We ran DFT (PBE) on ordered Sc0.75In0.25N (P-43m, #215) and found that its energy of formation is -1.2 eV per atom.
We ran DFT (PBE) on ZrN (P6_3/mmc, #194) and found that its lowest optical phonon at the zone centre (negative if imaginary) is 169.4 cm⁻¹.
When CoAl (P6_3/mmc, #194) is calculated with PET-OMat-S (machine-learned potential), the volume is 12 Å³ per atom.
When Li2VSe2 (P-4m2, #115) (P-4m2 order with 33% unlike pairs) is calculated with DFT (PBEsol), the volume is 20 Å³ per atom.
When TiO2(B) (-0.75% biaxial strain in the (100) plane) is calculated with DFT (PBEsol) (remark: doubtful), the hole mass (harmonic mean over directions) is 4.308 m_e. Experiment gives unstrained TiO2 (anatase, I41/amd) a hole mass of 0.8 m_e.
We ran DFT (PBEsol) on ordered AlP0.5Sb0.5 (R3m, #160) (+3.6% shear strain between [1-100] and [11-20]) (remark: doubtful: the gap is so narrow that the bands may be inverted) and found that its mean electron mass is 0.34 electron masses.
When Hf2Nb2CN3 (Pm, #6) (-0.75% biaxial strain in the (001) plane) is calculated with r2SCAN meta-GGA, the longest distance from N to its first shell of neighbours is 2.415 Å and the strain normal to the (001) plane is 0.542 %.
We ran DFT (PBE) on VMo2N3 (P6_3/mmc, #194) and found that its volume is 10 Å³ per atom.
When BaSr2Zr3O9 (P4/mmm, #123) is calculated with MACE-MPA-0+D3(BJ) (machine-learned potential), the lowest optical phonon at the zone centre (negative if imaginary) is -66.40 cm⁻¹.
We ran BLYP on a sheet of VReS4 and found that its theoretical smallest direct gap is 1.316 eV.
When PbSnSeTe (P4/mmm, #123) (+3% uniaxial strain along [100]) is calculated with AM05, the volume is 31 Å³ per atom.
When AuBr (I4_1/amd, #141) (at 2 GPa) is calculated with PBE+D3, the mean electron mass is 0.65 electron masses.
When FeCo3Pt2 (P3m1, #156) is calculated with EAM (force field), the lowest optical phonon at the zone centre (negative if imaginary) is 23.50 cm⁻¹.
We ran DFT (PBEsol) on Sn3GeSi2N8 (Pm) (-1.2% biaxial strain in the (001) plane) and found that its mean electron mass is 0.24 electron masses.
When Pb3Cd2Se5 (C2/m, #12) (+1% biaxial strain in the (001) plane) is calculated with r2SCAN meta-GGA, the longest distance from Cd to its first shell of neighbours is 3.068 Å and the strain normal to the (001) plane is -0.707 %.
When HfNbN2 (P3m1, #156) (on the lattice of TiNbN2) is calculated with DFT-LDA, the mean distance to the nearest neighbour is 1.951 Å and the mean distance from the Hf site to its 4 nearest neighbours is 1.996 Å.
When stannite Cu2CdSnSe4 (I-42m) (-1.6% biaxial strain in the (001) plane) is calculated with r2SCAN meta-GGA (remark: without LO-TO splitting), the top optical phonon is 232 cm⁻¹.
When NiPt (P3m1) (spins ferromagnetic) is calculated with DFT (PBE), the lattice constant a is 2.707 Å, the lattice constant c is 12.85 Å, the density is 15.50 g/cm³ and the mean distance to the nearest neighbour is 2.572 Å.
When double perovskite Ba2FeMoO6 (Fm-3m) is calculated with r2SCAN meta-GGA, the density of states within about 0.2 eV of the Fermi level is 0.181 states/eV per atom, the spin polarisation near the Fermi level is -100 % and the largest spin moment on one atom is 3.889 μB. In experiments on Ba2FeMoO6 (Fm-3m), the ordered moment is 4.1 μB (for Fe, give or take 0.1, at 10 K, by neutron diffraction, on a powder).
We ran DFT (PBE) on SbAlNAs (P3m1, #156) (remark: doubtful) and found that its density of states within about 0.2 eV of the Fermi level is 0.117 states/eV per atom.
When Ga2CS (R3m) is calculated with DFT (PBE), the volume is 17 Å³ per atom.
When Bi2TaSbO8 (Cm) (+0.75% biaxial strain in the (010) plane) is calculated with DFT (PBE) (remark: doubtful), the hole mass (harmonic mean over directions) is 1.534 m_e.
We ran LAK on PdCoNi2 (F-43m) (remark: doubtful: it includes the strain energy of another functional's geometry) and found that its energy of formation is 0.1 eV per atom.
We ran DFT (PBE) on Pb2AlNbO6 (P4/mmm, #123) (remark: doubtful) and found that its mean electron mass is 0.43 electron masses.
We ran DFT (PBEsol) on ordered Si0.5Ge0.25Sn0.25 (Pmm2, #25) and found that its volume is 24 Å³ per atom.
We ran r2SCAN meta-GGA on a sheet of MoSnS4 (on the lattice of ZrSnS4) (remark: doubtful) and found that its density of states within about 0.2 eV of the Fermi level is 0.369 states/eV per atom.
When CuSnO3 (R-3, #148) is calculated with DFT (PBEsol) (remark: not the ground state), the net moment is 0.0 μB per atom.
When Sc2GaN3 (I4/mmm, #139) is calculated with GW (G0W0 from PBE), the theoretical smallest direct gap is 1.414 eV.
We ran PBE+D3(BJ) on MgGeN2 (R3m) (remark: doubtful: it includes the strain energy of another functional's geometry) and found that its energy of formation is -0.5 eV per atom.
When YScO3 (P3m1, #156) is calculated with rSCAN, the mean electron mass is 0.98 electron masses.
When LaSnAlTiO6 (F-43m, #216) is calculated with DFT (PBEsol) (remark: doubtful), the hole mass (harmonic mean over directions) is 0.841 m_e.
When ordered In0.25Ga0.5Al0.25As (R3m, #160) (-2% uniaxial strain along [0001]) is calculated with DFT (PBE), the theoretical band gap is 0.2 eV.